Simulation summary

formula  space group  case  theory  remark  result  experiment
Na3CaTbMo4O16  P-1  -  HSE06  4f levels left out  calculated Eg (direct) 5.33 eV  -
chalcopyrite CuGaS2  I-42d  -  an optimally tuned hybrid with spin-orbit coupling  -  calculated E_gap 2.33 eV  band gap = 2.43 eV (chalcopyrite, direct)
cesium silver bismuth chloride double perovskite  -  -  HSE06  -  calculated E_gap 2.75 eV  band gap = 2.77 eV (elpasolite (double perovskite), powder, indirect)
monoclinic C₃Hf₂Mo₂(311̄) surface  C2/m  -  RPBE  -  O adsorption energy (RPBE) -1.55 eV  -
orthorhombic GeSe₄Sr₂  Pnma  -  HSE06  -  calculated Eg (direct) 2.91 eV; calculated Eg^SOC 2.86 eV  GeSe4Sr2 (Ama2): band gap = 2.0 eV (optical)
monoclinic Cu₂Nd₄O₇  C2/m  -  an optimally tuned hybrid  4f levels left out  calculated E_gap 3.95 eV  -
monoclinic S₂Sb  C2/m  -  G0W0 from r2SCAN  -  calculated G₀W₀ gap 1.64 eV  -
CaTi2F10  P21/m  -  PBE0  -  volume per atom 15.8 Å³ per atom  -
rhombohedral InMg₂O₆Sb  R3  neutral vacant O site (Va(O))  r2SCAN  -  vacancy-induced change in total magnetic moment 0.00 μ_B  -
monoclinic Lu₂O₇Zr₂  C2/m  -  DD-r2SCANH with spin-orbit coupling  -  excess of the smallest direct bandgap over the fundamental bandgap at the DD-r2SCANH level 0.12 eV  -
tetragonal Co₃Ni₄  I4/mmm  -  r2SCAN  -  modulus of elasticity in shear 104 GPa; modulus of elasticity 271 GPa  -
tetragonal strontium hafnate  I4/mcm  -  DD-RSH-CAM with spin-orbit coupling  -  calculated E_gap 7.00 eV  SrHfO3 (cubic perovskite, Pm-3m): band gap = 6.1 eV
orthorhombic CoTi₂Zr  Cmcm  -  r2SCAN  -  formation enthalpy -0.16 eV atom⁻¹  -
cubic BeZr(100) surface  Pm3̄m  -  r2SCAN  -  surface formation energy 2.38 J m⁻²  -
rhombohedral Co₈GaHf₃(011̄2) surface  R3̄m  -  r2SCAN  -  surface formation energy 2.31 J m⁻²  -
Mg3NF3  Pm-3m  -  r2SCAN+rVV10  -  volume per atom 10.5 Å³ per atom  volume = 10.71 Å³/atom (diffraction)
Ga2Se5  C2/m  -  DD-RSH-CAM with spin-orbit coupling  -  calculated excess of the smallest direct bandgap over the fundamental bandgap at the DD-RSH-CAM level 0.36 eV  -
orthorhombic CoPd₂Te₂  Ibam  -  r2SCAN+rVV10  -  mass density 9.71 g/cm^3; energy above the convex hull of competing phases 53 meV/atom; cohesive energy (E_coh) 4.02 eV atom⁻¹; N(EF) 0.38 per eV per atom  -
monoclinic Nd₃Rh₇Sb₄  C2/m  -  r2SCAN  -  formation enthalpy -0.82 eV atom⁻¹  -
orthorhombic Cu₂SSe₂Si  Imm2  -  r2SCAN+rVV10  -  mass density 4.96 g/cm^3; energy above the convex hull of competing phases 51 meV/atom; cohesive energy (E_coh) 3.97 eV atom⁻¹; N(EF) 0.10 per eV per atom  -
monoclinic cesium tungstate(001) surface  C2/m  -  r2SCAN+rVV10  -  VBM depth below vacuum 6.32 eV  -
cubic Er₂MgTe₄  Fd3̄m  -  r2SCAN+rVV10  -  volume per atom 34.0 Å³ per atom  -
monoclinic MnSe₄Ti  P2/m  -  r2SCAN+rVV10  -  energy of exfoliation 20.7 meV/Å²; exfoliation energy E_exf (dispersion term omitted) 4.44 meV/Å²  -
MgCN2  R-3m  (01-12) surface  r2SCAN+rVV10  -  surface formation energy 0.69 J m⁻²  -